Simulation summary

Calculations on the indium bromide InBr (Fm-3m) with r²SCAN+rVV10 yield a volume of 35.1 Å³/atom. In experiments on InBr (Cmcm), the volume is 32.67 Å³/atom (diffraction).